First-principles data

When willemite-type Zn2GeO4 (uniaxially strained by -3% along [0001]) is calculated with rigid-ion Morse (force field) (remark: without LO-TO splitting), the ω_max(Γ) is 894 cm-1. Experimentally, unstrained Zn2GeO4 (R-3) has a highest zone-centre phonon of 802 cm⁻¹ (micro-Raman). We ran DFT (r2SCAN) on inverse Heusler Fe2CoGe (uniaxially strained by -1% along [001]) (remark: doubtful: the reference from which the result counts may be unsound) and found that its strain-induced change in total energy is -0.974 meV atom⁻¹. We ran DFT-PBEsol on CoPt2Cu2 (space group P-3m1, #164) (uniaxially strained by +1.2% along [0001]) and found that its average strain perpendicular to the loading direction is -0.289 %. When BaCa2GaO4F (space group I4/mcm, #140) is calculated with hybrid DFT (HSE06), the heat of formation is -2.93 eV atom⁻¹. When Ti5Ni4Pt (space group P4/mmm, #123) is calculated with EAM (force field) (remark: doubtful: it relaxed to a cell whose proportions differ from the given one's by over 8%), the C44 is 86.96 GPa and the Poisson's ratio (Voigt–Reuss–Hill average) is 0.377. When Cu2Mo2O7 (space group P-1) is calculated with DFT-PBEsol, the lowest zone-centre optic mode frequency (negative when imaginary) is 44.89 cm-1. When Ge2N2O (space group Cmc21) (+1.5% uniaxial strain along [100], other dimensions held) is calculated with hybrid DFT (HSE06), the calculated VBM–CBM gap is 4.39 eV. We ran HSE06+D3(BJ) on ZrTaSTe3 (space group P3m1, #156) (-3% equibiaxial strain in (0001)) and found that its volume is 23.1 Å³ per atom.